{"formula": "Sc2AlN3", "sg": "Cmc2_1, No. 36", "case": "(100) face, thickness t = 16.0 Å", "xc": "DFT-LDA", "remark": "doubtful: it includes the strain energy of another functional's geometry", "γ_surf [J m⁻²]": 1.78}
{"formula": "Cd", "sg": "I4/mmm", "case": "(001) surface, 10.1 Å film", "xc": "r2SCAN meta-GGA", "work function Φ [eV]": 3.91, "observed": "Cd (hcp, P63/mmc): work function 4.08 eV"}
{"formula": "WIrO4", "sg": "P-42_1m, No. 113", "case": "W-site Nb (NbW), 25% Nb-doped", "xc": "PW91", "near-Fermi-level density of states (DOS, window half-width ≈ 0.4 eV) [states/eV per atom]": 0.404}
{"formula": "Al4P3As", "sg": "Cm", "case": "neutral As vacancy, 32-atom cell", "xc": "DFT-LDA", "calculated largest spacing between adjacent energy levels near the Fermi level [eV]": 1.037, "calculated energy separation between the highest filled and lowest empty states [eV]": 0.000}
{"formula": "OsRuAs4", "sg": "P2/m", "xc": "DFT (PBE)", "minimum nearest-neighbour distance [Å]": 2.463}
{"formula": "ordered NiGe0.5Si0.5", "sg": "Pmm2, No. 25", "xc": "DFT (PBEsol)", "wavenumber of the lowest-lying optical phonon at the Brillouin zone centre (negative if imaginary) [cm^-1]": 146.6}
{"formula": "tin monoxide", "sg": "Pmn2_1, No. 31", "case": "ultrathin sheet, 2-layer", "xc": "HSE06 hybrid DFT", "calculated energy gap [eV]": 2.83, "observed": "SnO (P4/nmm): optical gap 4.2 eV (nanostructure, 1 layer, electron energy-loss onset)"}
{"formula": "Ga2Al2Sb3As", "sg": "R3m, No. 160", "case": "(11-20) face, thickness t = 10.8 Å", "xc": "PET-OMAD-S (machine-learned potential)", "γ_surf [J m⁻²]": 0.55}
{"formula": "cooperite (platinum(II) sulfide)", "case": "(101) face, thickness t = 12.1 Å", "xc": "HSE06@PBE", "electron affinity [eV]": 4.85}
{"formula": "orthorhombic PtSi", "sg": "Pnma", "case": "(100) surface, 8.4 Å film", "xc": "DFT (PBEsol)", "remark": "doubtful", "near-Fermi-level density of states (DOS, window half-width ≈ 0.2 eV) [states/eV per atom]": 0.353}
{"formula": "K6SO5", "sg": "P31m, No. 157", "xc": "DFT (PBE)", "remark": "doubtful: the cell and its end members may not have kept one structure", "enthalpy of mixing ΔH_mix from the P-62m end members KS and KO [meV atom⁻¹]": -12.39}
{"formula": "zirconium pentatelluride", "sg": "Cmcm, No. 63", "case": "ultrathin sheet, 1-layer", "xc": "PBE+D3(BJ)", "remark": "doubtful", "cleavage energy [J m⁻²]": 0.37}
{"formula": "MoV4Si3", "sg": "I4/mcm, No. 140", "xc": "DFT (PBEsol)", "E_f [eV atom⁻¹]": -0.58}
{"formula": "BaPbZrSnO6", "sg": "F-43m", "xc": "DFT (PBE)", "remark": "doubtful: the cell and its end members may not have kept one structure", "enthalpy of mixing ΔH_mix from the Fm-3m end members Ba2ZrSnO6 and Pb2ZrSnO6 [meV atom⁻¹]": -0.659}
{"formula": "ordered WS0.25Se1.75", "sg": "P3m1, No. 156", "case": "Se-site Bi (BiSe) (site 2 of 7), sublattice concentration 1/21", "xc": "revTPSS", "remark": "doubtful: the moment doesn't fit the electron count, so bands are partly filled on this k-mesh", "total magnetic moment per cell [μ_B]": 0.624, "highest spin moment of any atom [μ_B]": 0.110}
{"formula": "Hf5ZrN6", "sg": "P-6m2, No. 187", "case": "Hf-site W (WHf) (site 3 of 3), 20% W-doped", "xc": "DFT (PBEsol)", "near-Fermi-level density of states (DOS, window half-width ≈ 0.4 eV) [states/eV per atom]": 0.349}